{"compound": "CsYGeS4", "space_group": "P21, No. 4", "method": "r²SCAN", "density [g/cm^3]": 3.58, "decomposition energy (negative if stable) [meV atom⁻¹]": -25, "atomisation energy per atom [eV/atom]": 4.42}
{"compound": "Hf3TiSn4O12", "space_group": "Pm", "method": "r²SCAN", "electron polaron level below the CBM [eV]": 1.54, "electron self-trapping energy [eV]": 0.73, "E_ST (electron localised on a metal or metalloid) [eV]": 0.73}
{"compound": "Sr2YbNbO6", "space_group": "P21/c", "system": "(11-3) surface", "method": "r²SCAN+rVV10", "surface formation energy [J/m²]": 1.42}
{"compound": "La2Mg2GeO7", "space_group": "P-421m, No. 113", "method": "an estimate of Ce³⁺'s light (r²SCAN+U ΔSCF and a learned potential's force constants, scaled to measurement)", "estimated E_em (Ce³⁺, 5d→4f) [eV]": 2.93}
{"compound": "Tm2Mo2C3(3 1 -1) surface", "space_group": "C2/m, No. 12", "method": "RPA, on RPBE's structures", "ΔE_ads of CO at the RPA level [eV]": -1.53}
{"compound": "ordered In0.75Al0.25P", "space_group": "P-43m, No. 215", "method": "HSE06 with spin-orbit coupling where it matters, at 300 K", "valence-band DOS effective mass m_d* from HSE06 [m_e]": 1.28}
{"compound": "LaNi3B(0 1 0) surface", "space_group": "Imma, No. 74", "system": "nonmagnetic calculation", "method": "r²SCAN+rVV10", "surface formation energy [J/m²]": 1.98}
{"compound": "CsMgScSe3", "space_group": "Cmcm", "method": "HSE06", "calculated direct gap E_g^dir [eV]": 2.96, "bandgap calculated with spin–orbit coupling (SOC) [eV]": 2.68, "density [g/cm^3]": 4.08, "decomposition energy (negative if stable) [meV atom⁻¹]": 22}
{"compound": "MgNbN2", "space_group": "P63/mmc", "method": "r²SCAN", "enthalpy of formation [eV/atom]": -1.26}
{"compound": "Li2PtGe2", "space_group": "I41/amd, No. 141", "method": "r²SCAN", "remark": "another defect is cheaper", "formation energy E_f of the most favorable swap defect between two different elements [eV]": 1.09}
{"compound": "CuIn3P2S2", "space_group": "P-4m2, No. 115", "method": "r²SCAN", "shear modulus of elasticity [GPa]": 30, "E [GPa]": 78}
{"compound": "FeTa2O6", "space_group": "P42/mnm", "method": "r²SCAN", "calculated energy gap [eV]": 0.86}
{"compound": "Sc2BiTe", "space_group": "Pbcm", "system": "(011) surface", "method": "r²SCAN", "electron work function [eV]": 3.55}
{"compound": "Ta2NbSe2S4", "space_group": "Cm", "method": "vdW-DF3-opt2", "density [g/cm^3]": 6.79, "decomposition energy (negative if stable) [meV atom⁻¹]": 24, "total DOS at the Fermi energy [per eV per atom]": 0.85}
{"compound": "Cu2HgSnTe2S2", "space_group": "Fmm2, No. 42", "method": "r²SCAN+rVV10", "net magnetic moment μ [μB per atom]": 0.00}
{"compound": "ZnInAsSe", "space_group": "R3m", "method": "DD-r²SCANH with spin-orbit coupling", "minimum direct energy gap less the fundamental gap with the dielectric-dependent hybrid DD-r²SCANH [eV]": 0.00}